HSEsol predicts that Mo3WCr9 (space group R3m, rhombohedral) has a volume of 12.4 Å³ per atom.
PET-OMat-S (machine-learned potential) predicts that CdIn2SiAs4 (space group I-42m, tetragonal) has a volume of 27.2 Å³ per atom.
PBEsol predicts that Fe2Ir (space group C2/m, monoclinic) (remark: doubtful: it relaxed to a cell whose proportions differ from the given one's by over 8%) has a volume of 12.0 Å³ per atom.
HSE06 gives Pd4Pt5 (space group I4/mmm) a volume of 15.0 Å³ per atom.
SG4 gives Ti6CuTeSe (space group P-6, hexagonal) a volume of 16.2 Å³ per atom.
LAK predicts that Yb6O6Se2S (space group P-31m, trigonal) has a volume of 16.3 Å³ per atom.
PBEsol gives BaCaMn2O5 (space group P4/mmm) (remark: not the ground state) a volume of 12.2 Å³ per atom.
PBEsol predicts that TiNb2Ge6 (space group C222, orthorhombic) has a volume of 15.7 Å³ per atom.
rVV10 predicts that TiTaSnTe6 (space group P1) has a volume of 30.6 Å³ per atom.
r2SCAN predicts that CaMo2O6 (space group C2/m) has a volume of 15.4 Å³ per atom.
PET-OMAD-S (machine-learned potential) predicts that BaCa4Te2Se3 (space group Cm, monoclinic) has a volume of 29.6 Å³ per atom.
PBEsol gives GeTe3 (space group P4/mmm, tetragonal) a volume of 28.9 Å³ per atom.
r2SCAN gives Hf2CN4 (space group P-3m1) a volume of 12.3 Å³ per atom.
PBEsol predicts that galena (PbS) has a volume of 25.6 Å³ per atom. Experimentally, it has a volume of 25.91 Å³/atom (150 K, diffraction).
PBEsol predicts that Sr2MgZn (space group R3m, rhombohedral) has a volume of 36.8 Å³ per atom.
MACE-MPA-0+D3(BJ) (machine-learned potential) gives In4AlAs5 (space group Cm, monoclinic) a volume of 27.4 Å³ per atom.